DFT results

Task: estimate the G0W0+BSE result for ordered Sn$_{0.25}$Ge$_{0.5}$Si$_{0.25}$O$_2$ (space group Cmmm, orthorhombic).
Answer: real part of the complex refractive index at 589 nm with excitonic effects 1.930

Task: estimate the HSE06+BSE result for SnHfO$_3$ (tin hafnium oxide) (space group R3m, rhombohedral).
Answer: real part of the complex refractive index at 589 nm with excitonic effects 2.564

When unstrained Mg2GeO4 (spinel, Fd-3m) is measured, the refractive index is 1.768 (at 589 nm).
Q: What does HSE06+BSE give for Mg2GeO4 (space group Fd-3m) (+2% biaxial strain in the (001) plane, other dimensions held)?
A: The real part of the complex refractive index at 589 nm with excitonic effects is 1.863.

Q: What does G0W0+BSE give for Li$_2$YAlSeS$_3$ (space group Pm, monoclinic) (cell parameters taken from Li$_2$YScSeS$_3$)?
A: The real part of the complex refractive index at 589 nm with excitonic effects is 2.629.

Task: estimate the HSE06+BSE result for AgYSSe (space group R3m, rhombohedral).
Answer: real part of the complex refractive index at 589 nm with excitonic effects 3.030

Q: What does HSE06+BSE give for Sr$_3$S$_2$Se (space group P$\bar{3}$m1, trigonal)?
A: The real part of the complex refractive index at 589 nm with excitonic effects is 2.434.

In experiments on GaAl2N3 (alloy, P63mc), the refractive index is 2.174 (film, in the basal plane, prism coupling at 632.8 nm).
Task: estimate the HSE06+BSE result for GaAl$_2$N$_3$ (gallium aluminum nitride) (space group I4/mmm, tetragonal) ((001) in-plane biaxial strain of -2.4%, no out-of-plane cell relaxation).
Answer: real part of the complex refractive index at 589 nm with excitonic effects 2.316

Task: estimate the HSE06+BSE result for SrHOI (space group P6$_3$mc, hexagonal).
Answer: real part of the complex refractive index at 589 nm with excitonic effects 2.023

Task: estimate the HSE06+BSE result for BeZnS2 (space group R3m).
Answer: real part of the complex refractive index at 589 nm with excitonic effects 2.516

Q: What does HSE06+BSE give for Al$_3$P$_2$As (space group P3m1, trigonal) (at a pressure of 3 GPa)?
A: The real part of the complex refractive index at 589 nm with excitonic effects is 3.147.

Task: estimate the HSE06+BSE result for SrCa$_5$O$_6$ (strontium calcium oxide) (space group C2/m, monoclinic).
Answer: real part of the complex refractive index at 589 nm with excitonic effects 1.925

Task: estimate the HSE06+BSE result for Mg$_6$S$_3$OSe$_2$ (space group P1, triclinic).
Answer: real part of the complex refractive index at 589 nm with excitonic effects 2.289